First-principles data

Q: What does evGW@r2SCAN give for Ba4SrAu2S4O4 in Immm?
A: The computed bandgap energy is 2.58 eV.

Q: What does DFT (r2SCAN) give for LaMn2Ga2 in I4/mmm (remark: not the ground state)?
A: The volume per atom is 20.6 Å^3/atom.

Task: estimate the DFT (r2SCAN) result for PtCoO2 in R-3m (+3% shear strain between [1-100] and [11-20]).
Answer: electrical resistivity at 300 K 3.6 μΩ·cm
Experiment gives unstrained PtCoO2 (delafossite 3R, R-3m) a resistivity of 1.8 μΩ cm (single crystal, in the basal plane, 295 K, electrical transport).

Task: estimate the DFT-PBEsol result for K2WOCl5 in I4mm.
Answer: electronic density of states near the Fermi level (within about 0.2 eV) 0.389 states/eV per atom

Q: What does PET-OMat-S (machine-learned potential) give for ReCrB2 in Amm2 (remark: without LO-TO splitting)?
A: The highest-frequency Γ mode without LO–TO splitting is 732 cm-1.

Q: What does vdW-DF-cx give for SrN3F in P2_1/m?
A: The volume per atom is 13.8 Å^3/atom.

Task: estimate the PET-OMat-S (machine-learned potential) result for Cs2AlVTe4 in C2.
Answer: volume per atom 43.3 Å^3/atom

Task: estimate the PET-OMat-S (machine-learned potential) result for ZrAuCuSn in Pmmm.
Answer: K0 102 GPa

Q: What does DFT-PBEsol give for V4C3 in C2/m?
A: The electrical resistivity at 300 K is 21.0 μΩ·cm.

Q: What does LAK give for MgCuNiAl in F-43m?
A: The volume per atom is 13.5 Å^3/atom.

Q: What does DFT (r2SCAN) give for ScPdCu in Cmcm?
A: The volume per atom is 16.3 Å^3/atom.

Task: estimate the GLLB-SC result for InAl3Sb4 in Amm2.
Answer: computed direct gap Eg,dir 1.434 eV